Calculated properties

Crystal	Space group	System	measured	Theory	Result
YMg16Al12	I-43m	-	-	DFT-r2SCAN	average energy of a set of vacancies 0.59 eV
Cu	Pm-3m	no spin	-	r2SCAN+rVV10	formation energy 0.04 eV per atom
Mg15SnTe8S8(011) surface	C2	-	-	DFT-r2SCAN	surface energy per unit area 0.43 J m-2
δ′-SrSiO3	-	Ag interstitial	-	the study of a defect (r2SCAN, against HSE06's band edges)	defect formation energy at mid-gap under the most favorable growth conditions 3.28 eV; interstitial E_f at EF = Eg/2 (elemental chemical potential) 3.28 eV
LaRhCu	Imma	-	-	revTPSS	net magnetic moment μ 0.00 μB/atom
PrBeN(101) surface	Cmcm	-	-	r2SCAN+rVV10	surface energy per unit area 1.21 J m-2
InGeTe3	R-3	-	-	DFT-HSE06	computed direct gap Eg^dir 1.28 eV
CeNi2Si3	I4/mmm	-	-	DFT-PBEsol	G 84 GPa; Young's modulus 211 GPa
GeTe3	P1	-	-	DFT-HSE06	computed direct gap Eg^dir 0.36 eV
MoRh2	Pnma	-	-	DFT-r2SCAN	G 143 GPa; Young's modulus 368 GPa
LiSbO2	C2/c	-	-	DD-r2SCANH with spin-orbit coupling	lowest direct band-to-band transition energy minus band gap in DD-r2SCANH 0.26 eV
Rb2Pt2Ge	Cccm	no spin	-	optB86b-vdW	mean atomic volume 25.5 Å³ per atom
Zr5Sb3S	P63/mcm	-	-	DFT-r2SCAN	mean atomic volume 21.0 Å³ per atom
NbPd6Ag	P4/mmm	-	-	DFT-r2SCAN	ρ 11.30 g/cm³; cohesive energy Ec 4.51 eV per atom; D(EF) 0.664 per eV per atom
TmCu2Ge2	I4/mmm	-	volume 16.46 Å³/atom (diffraction)	DFT-r2SCAN	mean atomic volume 16.3 Å³ per atom
orthorhombic ZnSnN2	Pna21	Ge substitutional on N	-	r2SCAN, against HSE06's band edges	donor depth below Ec 0.37 eV; deepest defect transition level, from the nearer of the VBM and CBM 0.52 eV
HgBeSe2	I-42d	-	-	r2SCAN+rVV10	net magnetic moment μ 0.00 μB/atom
monoclinic AgO	-	-	formation enthalpy -24.3 kJ/mol for Ag2O2 (single crystal, 298 K)	DFT-r2SCAN	formation energy -0.16 eV per atom
W3TeO12	P1	neutral O vacancy, O-rich	-	DFT-r2SCAN	formation enthalpy 1.83 eV
SrGa2Se4	Cccm	-	-	DFT-r2SCAN	G 21 GPa; Young's modulus 51 GPa
Hf12Sn3MoO32	C2	-	-	DFT-r2SCAN	formation energy -3.28 eV per atom
AgIn3As2Se2	P-4m2	-	-	the study of doping limits (r2SCAN+rVV10, against HSE06's band edges)	n-type dopability limit below the conduction-band minimum (CBM) -0.46 eV; EF − EV at the p-type doping limit 0.37 eV; doping limit (lesser of n-type and p-type) -0.46 eV
Fe2Ni3	I4/mmm	-	-	r2SCAN+rVV10	incompressibility 208 GPa
Y4C7	P21/c	B interstitial	-	DFT-r2SCAN	single-atom boron binding energy in the host -0.35 eV; ΔV_rel(B_i) 3.5 Å^3; ΔM_tot of the cell on adding one B atom 0.00 μB
YCuAs2	P4/nmm	-	volume 18.67 Å³/atom (293 K, diffraction)	DFT-r2SCAN	mean atomic volume 18.7 Å³ per atom
Th3Mn2Ge7	Cmmm	-	-	DFT-r2SCAN	ρ 8.97 g/cm³; energy above the convex hull of competing phases 64 meV per atom; cohesive energy Ec 4.81 eV per atom; D(EF) 0.35 per eV per atom
Cd2P2O7	C2/m	-	-	DFT-HSE06	computed direct gap Eg^dir 5.55 eV
Ta9Nb18SiB36	Imm2	no spin	-	DFT-r2SCAN	computed band gap 0.00 eV
rhombohedral C60 polymer (C)	-	substitutional Fe dopant	-	r2SCAN+rVV10, against HSE06's band edges	donor depth below Ec 0.68 eV; deepest defect transition level, from the nearer of the VBM and CBM 0.64 eV; defect luminescence band maximum 0.55 eV; defect capture barrier Eb (classical) 0.58 eV
Pt6CdZn3	P21/m	-	-	DFT-r2SCAN	formation energy -0.47 eV per atom
PtSnSi	R-3m	-	-	DFT-r2SCAN	ρ 9.55 g/cm³; energy above the convex hull of competing phases 32 meV per atom; cohesive energy Ec 4.96 eV per atom; D(EF) 0.35 per eV per atom
Bi2MoO6	Aea2	F interstitial	-	the study of a defect (r2SCAN, against HSE06's band edges)	defect formation energy at mid-gap under the most favorable growth conditions 1.78 eV; mid-gap formation enthalpy ΔHf of the F interstitial (Δμ_F = 0 relative to the element) -1.06 eV